RbKZn$_{2}$Bi$_{2}$ [P$\bar{3}$m1] | LDA | formation energy -0.20 eV/atom
In$_{2}$SnS [R$\bar{3}$m] | r²SCAN | formation energy -0.21 eV/atom
NbWS$_{3}$Se [P3m1] | rVV10 | formation energy -0.92 eV/atom
Sc$_{2}$In$_{2}$Se$_{5}$S [Cm] | HSE06+D3(BJ) | formation energy -1.31 eV/atom
Pd$_{5}$InP [P4/mmm] | HSE (remark: doubtful: it includes the strain energy of another functional's geometry) | formation energy -0.76 eV/atom
kesterite Ag$_{2}$ZnSnTe$_{4}$ | rev-vdW-DF2 (remark: doubtful: it includes the strain energy of another functional's geometry) | formation energy -0.16 eV/atom
In$_{2}$AlGaS$_{4}$ [I$\bar{4}$2m] | SevenNet-l3i5 (machine-learned potential) | formation energy -0.70 eV/atom
Hf$_{2}$Au$_{3}$Zn [P4mm] | MACE-MPA-0 (machine-learned potential) | formation energy -0.41 eV/atom
cobalt hexafluorozirconate [R$\bar{3}$] | GGA-PBEsol | formation energy -2.94 eV/atom
strontium thioaluminate [I422] | PET-MAD-S 1.6+D3(BJ) (machine-learned potential) | formation energy -1.76 eV/atom
Li4Hf2ZnIn5 [I4/mmm] | r²SCAN+SOC | formation energy -0.27 eV/atom
As2Se3 [P-3m1] | RPA@r²SCAN | formation energy -0.08 eV/atom [experiment: As2Se3 (P21/c): formation enthalpy -86.11 kJ/mol (powder, 298.15 K, fluorine combustion calorimetry)]
Cu$_{2}$Ir [Cmcm] | GGA-PBEsol | formation energy 0.16 eV/atom
lithium orthotantalate [C2/m] | LDA | formation energy -2.73 eV/atom
CdAg$_{5}$ [P4/mmm] | HSE (remark: doubtful: it includes the strain energy of another functional's geometry) | formation energy -0.02 eV/atom
Li$_{2}$MgGeSeS$_{3}$ [P1] | HSE | formation energy -1.11 eV/atom
HfPbS$_{3}$Te [P3m1] | r²SCAN+rVV10 | formation energy -0.94 eV/atom
MgHg2Se2Te [Imm2] | LDA (remark: doubtful: it includes the strain energy of another functional's geometry) | formation energy -0.46 eV/atom
La6SbPSe4 [C2/m] | r²SCAN+D4 (remark: doubtful: it includes the strain energy of another functional's geometry) | formation energy -2.09 eV/atom
NbRuN2 [Pmc21] | HSE (remark: doubtful: it includes the strain energy of another functional's geometry) | formation energy -0.35 eV/atom
MgZn$_{2}$Ga$_{2}$O$_{6}$ [R3m] | GGA-PBEsol | formation energy -1.86 eV/atom
HfCl$_{2}$IBr [Pc] | GAM (remark: doubtful: it includes the strain energy of another functional's geometry) | formation energy -1.40 eV/atom
BaSrLaNbO6 [Cm] | GGA-PBEsol | formation energy -3.09 eV/atom
Ca$_{2}$Pd$_{3}$Ag [R$\bar{3}$m] | r²SCAN+SOC | formation energy -0.62 eV/atom
NaFePb$_{2}$O$_{6}$ [R3] | r²SCAN+rVV10 | formation energy -1.31 eV/atom
NiBiTe [Pmn2$_{1}$] | LDA | formation energy -0.22 eV/atom
In$_{5}$Ga$_{2}$Sb$_{7}$ [I$\bar{4}$m2] | PET-OMat-S (machine-learned potential) | formation energy -0.11 eV/atom
CaMgGe [F$\bar{4}$3m] | TPSS | formation energy -0.52 eV/atom
Ti$_{2}$ZrNi$_{4}$Sb$_{4}$ [I$\bar{4}$2m] | PET-OMat-S (machine-learned potential) | formation energy -0.55 eV/atom
Y$_{3}$BiS$_{4}$Se$_{2}$ [Pm] | PET-OMAD-S+D3(BJ) (machine-learned potential) | formation energy -1.65 eV/atom
Ca$_{2}$AuP [R3m] | rSCAN (remark: doubtful: it includes the strain energy of another functional's geometry) | formation energy -1.00 eV/atom
InGaBi$_{2}$ [I$\bar{4}$2d] | r²SCAN+SOC (remark: doubtful: it includes the strain energy of another functional's geometry) | formation energy -0.03 eV/atom